Computed values

| crystal | space group | method | remark | result | experiment |
|---|---|---|---|---|---|
| AlTi15O32 | C2 | r²SCAN+U | the magnetic order is undecided | largest atomic magnetic moment 0.33 μ_B; saturation magnetization 0.02 T; energy advantage of parallel spin alignment over the best alternative arrangement 0.0 meV per magnetic atom | - |
| TlV$_{8}$Se$_{14}$S$_{2}$ | Pm | DFT (r2SCAN) | the magnetic order is undecided | largest atomic magnetic moment 1.38 μ_B; saturation magnetization 0.17 T; absolute spin polarisation at the Fermi level 59 %; energy advantage of parallel spin alignment over the best alternative arrangement 1 meV per magnetic atom | - |
| Ca$_{7}$Ga$_{16}$CrSe$_{16}$S$_{16}$ | P2 | r²SCANh | the magnetic order is undecided | largest atomic magnetic moment 3.55 μ_B; saturation magnetization 0.03 T | - |
| CrIr3 | I4/mmm | DFT (r2SCAN) | - | largest atomic magnetic moment 2.47 μ_B; saturation magnetization 0.00 T; absolute spin polarisation at the Fermi level 0.00 %; energy advantage of parallel spin alignment over the best alternative arrangement -84 meV per magnetic atom | - |
| Mn$_{2}$FeNiGe$_{2}$ | P2$_{1}$/m | DFT (r2SCAN) | - | largest atomic magnetic moment 3.48 μ_B; saturation magnetization 1.28 T; absolute spin polarisation at the Fermi level 12 %; energy advantage of parallel spin alignment over the best alternative arrangement 42 meV per magnetic atom | - |
| Hf$_{4}$SeS | P4mm | DFT (r2SCAN) | the magnetic order is undecided | largest atomic magnetic moment 0.17 μ_B; saturation magnetization 0.00 T; absolute spin polarisation at the Fermi level 0.00 %; energy advantage of parallel spin alignment over the best alternative arrangement -1 meV per magnetic atom | - |
| Hf$_{2}$V$_{3}$Si | P6$_{3}$/mmc | DFT (r2SCAN) | - | largest atomic magnetic moment 1.26 μ_B; saturation magnetization 0.13 T; absolute spin polarisation at the Fermi level 19 %; energy advantage of parallel spin alignment over the best alternative arrangement -31 meV per magnetic atom | - |
| Ni$_{8}$CoGe$_{7}$Te$_{8}$O$_{48}$ | P312 | r²SCAN+U | the magnetic order is undecided | largest atomic magnetic moment 1.76 μ_B; saturation magnetization 0.14 T; energy advantage of parallel spin alignment over the best alternative arrangement -2 meV per magnetic atom | - |
| NaLa7Ni8O16(O2)8 | P-1 | r²SCAN+U | the magnetic order is undecided | largest atomic magnetic moment 0.92 μ_B; saturation magnetization 0.00 T; absolute spin polarisation at the Fermi level 0.00 %; energy advantage of parallel spin alignment over the best alternative arrangement -2.6 meV per magnetic atom | - |
| Mn$_{2}$InSbO$_{6}$ | P1 | r²SCAN+U | - | largest atomic magnetic moment 4.20 μ_B; saturation magnetization 0.00 T; energy advantage of parallel spin alignment over the best alternative arrangement -12 meV per magnetic atom | Mn2InSbO6 (alloy, R3): ordered moment = 3.2 μB (for Mn, 2 K, neutron powder diffraction) |
| GaGeIr$_{2}$O$_{8}$ | Immm | DFT (r2SCAN) | - | largest atomic magnetic moment 0.47 μ_B; saturation magnetization 0.00 T; absolute spin polarisation at the Fermi level 0.00 %; energy advantage of parallel spin alignment over the best alternative arrangement -53 meV per magnetic atom | - |
| Sr$_{4}$Ca$_{2}$CuNi$_{4}$O$_{15}$ | C2 | DFT (r2SCAN) | the magnetic order is undecided | largest atomic magnetic moment 0.47 μ_B; saturation magnetization 0.04 T; energy advantage of parallel spin alignment over the best alternative arrangement 1 meV per magnetic atom | - |
| Mo2MnSi2 | P4/mbm | DFT (r2SCAN) | - | largest atomic magnetic moment 3.67 μ_B; saturation magnetization 0.00 T; absolute spin polarisation at the Fermi level 0.00 %; energy advantage of parallel spin alignment over the best alternative arrangement -262 meV per magnetic atom | - |
| ScNbBi$_{2}$ | P$\bar{3}$m1 | r²SCAN+rVV10 | - | largest atomic magnetic moment 0.99 μ_B; saturation magnetization 0.00 T; absolute spin polarisation at the Fermi level 0.00 %; energy advantage of parallel spin alignment over the best alternative arrangement -69 meV per magnetic atom | - |
| Nb3Co2Au3 | Pmma | DFT (r2SCAN) | - | largest atomic magnetic moment 1.50 μ_B; saturation magnetization 0.00 T; absolute spin polarisation at the Fermi level 0.00 % | - |
| HfV2N3 | C2/m | DFT (r2SCAN) | - | largest atomic magnetic moment 1.69 μ_B; saturation magnetization 0.01 T; absolute spin polarisation at the Fermi level 33 % | - |
| Mg2VO3 | Immm | r²SCAN+U | - | largest atomic magnetic moment 2.18 μ_B; saturation magnetization 0.00 T; energy advantage of parallel spin alignment over the best alternative arrangement -173 meV per magnetic atom | - |
| GaGeVO$_{5}$ | Pnma | DFT (r2SCAN) | - | largest atomic magnetic moment 1.52 μ_B; saturation magnetization 0.00 T; energy advantage of parallel spin alignment over the best alternative arrangement -15 meV per magnetic atom | - |
| LaNiRu | Imma | DFT (r2SCAN) | the magnetic order is undecided | largest atomic magnetic moment 0.15 μ_B; saturation magnetization 0.03 T; absolute spin polarisation at the Fermi level 13 %; energy advantage of parallel spin alignment over the best alternative arrangement 2 meV per magnetic atom | - |
| LiFeSnO$_{4}$ | Pnma | r²SCAN+U | - | largest atomic magnetic moment 3.73 μ_B; saturation magnetization 0.00 T; energy advantage of parallel spin alignment over the best alternative arrangement -4 meV per magnetic atom | - |
| BaLaZr$_{3}$Ru$_{2}$SnSe | P4/nmm | DFT (r2SCAN) | - | largest atomic magnetic moment 0.27 μ_B; saturation magnetization 0.00 T; absolute spin polarisation at the Fermi level 0.00 %; energy advantage of parallel spin alignment over the best alternative arrangement -4 meV per magnetic atom | - |
| Ca$_{3}$MnN$_{3}$ | P6$_{3}$/m | hybrid DFT (HSE06) | - | largest atomic magnetic moment 1.73 μ_B; saturation magnetization 0.00 T; energy advantage of parallel spin alignment over the best alternative arrangement -16 meV per magnetic atom | - |
| Y$_{2}$Cu$_{3}$O$_{6}$ | C2/m | r²SCAN+U | - | largest atomic magnetic moment 0.61 μ_B; saturation magnetization 0.00 T; energy advantage of parallel spin alignment over the best alternative arrangement -120 meV per magnetic atom | - |
| Ni12Ga4B | Im-3m | DFT (r2SCAN) | - | largest atomic magnetic moment 0.17 μ_B; saturation magnetization 0.07 T; absolute spin polarisation at the Fermi level 65 %; energy advantage of parallel spin alignment over the best alternative arrangement 5 meV per magnetic atom | - |